With PBE+D3(BJ), we obtain for orthorhombic Sb in Cmce, no. 64 an average volume per atom of 29.7 Å³/atom. Measurements on Sb (R-3m) find a volume of 30.21 Å³/atom (299 K, diffraction).
Calculations on Ca2TiCrO6 in P4/mmm with DFT (PBEsol) yield an average volume per atom of 10.9 Å³/atom.
With DFT (PBEsol), we obtain for rhombohedral ordered Si0.5Ge0.5 in R3m, no. 160 an average volume per atom of 21.3 Å³/atom.
Calculations on D022 Pt3V with r2SCAN meta-GGA yield an average volume per atom of 14.7 Å³/atom. Experiment gives it a volume of 14.36 Å³/atom (diffraction).